When GaIn4P2As3 [Imm2] (+3% biaxial strain in the (001) plane, other dimensions held) is calculated with SevenNet-l3i5+D3(BJ) (machine-learned potential), the lowest q = 0 optical phonon frequency ν_opt (minus sign if imaginary) is 46.85 cm^-1.
When silver lanthanum molybdate [#82] ((001) biaxial strain, ε = -1.5%) is calculated with PBEsol, the lowest q = 0 optical phonon frequency ν_opt (minus sign if imaginary) is 70.23 cm^-1, the one-third of the trace of the high-frequency dielectric tensor is 5.119, the n_∞ (orientational average) is 2.263 and the linear birefringence (e-ray index minus o-ray index) is -0.039.
When B2 NiMn [Pm-3m] (+4.5% uniaxial strain along [111]) is calculated with MEAM (force field), the lowest q = 0 optical phonon frequency ν_opt (minus sign if imaginary) is 270.0 cm^-1.
We ran PBEsol on zinc diphosphide [#33] and found that its lowest q = 0 optical phonon frequency ν_opt (minus sign if imaginary) is 83.91 cm^-1, its one-third of the trace of the high-frequency dielectric tensor is 10.21 and its n_∞ (orientational average) is 3.196. As measured, ZnP2 (P41212) has a refractive index of 3.115 (single crystal, at 632.8 nm, along c, 293 K).